At the PET-MAD-S 1.6 (machine-learned potential) level, silicon (Si) (Ia-3) (remark: without LO-TO splitting) shows a highest optical phonon frequency at Γ of 454 cm^-1. Measurements on Si (diamond cubic, Fd-3m) find a highest zone-centre phonon of 520 cm⁻¹ (single crystal, micro-Raman).
At the LAK level, As2 Ge1 Ti4 Zr2 (Amm2) shows a density of states within about 0.2 eV of the Fermi energy of 0.399 states/eV per atom.